Computed values

At the DFT (r2SCAN) level, Ga$_{2}$Au (space group No. 225) (at the lattice parameters of PtGa$_{2}$) shows a B$_{0}$ of 134 GPa.
At the DFT (PBEsol) level, Al2PAs (space group R3m) shows a B$_{0}$ of 79 GPa.
According to DFT-LDA, Cu$_{2}$SrSe$_{2}$ (space group No. 139) has a B$_{0}$ of 76 GPa.
At the MACE-MPA-0 (machine-learned potential) level, AlCu$_{2}$Mo (space group No. 216) shows a B$_{0}$ of 162 GPa.
According to DFT (PBEsol), BaSi (barium monosilicide) (space group No. 63) has a B$_{0}$ of 36 GPa.
At the DFT (PBEsol) level, ScNaS$_{2}$ (space group No. 166) shows a B$_{0}$ of 56 GPa.
At the PET-OMAD-S (machine-learned potential) level, AuCd-type IrMo shows a B$_{0}$ of 306 GPa.
According to DFT (PBEsol), ordered Ga$_{0.5}$Al$_{0.5}$N (space group No. 160) (+1.6% equibiaxial strain in (0001)) has a B$_{0}$ of 175 GPa.
At the SevenNet-0 (machine-learned potential) level, AlCo$_{2}$W (space group No. 123) shows a B$_{0}$ of 229 GPa.
According to DFT (PBEsol), Cs4I3Cl (space group Im-3m) has a B$_{0}$ of 14 GPa.
At the PET-MAD-S 1.6 (machine-learned potential) level, ScGaAl2N4 (space group P4mm) shows a B$_{0}$ of 231 GPa.
In the lab, LaSe (Fm-3m) shows a bulk modulus of 74 GPa (powder, synchrotron X-ray diffraction in a diamond anvil cell). At the DFT (PBE) level, NaCl-type lanthanum monoselenide shows a B$_{0}$ of 70 GPa.
At the PBE+D3(BJ) level, Al2NP (space group R3m) (-1.6% biaxial strain in the (0001) plane) shows a B$_{0}$ of 122 GPa.
As measured, CsH (Fm-3m) has a bulk modulus of 7.6 GPa (X-ray diffraction). At the DFT (PBEsol) level, rock-salt CsH (space group Fm-3m) shows a B$_{0}$ of 10 GPa.
According to DFT (PBEsol), ZrVC2 (space group R3m) has a B$_{0}$ of 179 GPa.
At the DFT (PBEsol) level, AlB2-type lutetium diboride shows a B$_{0}$ of 188 GPa.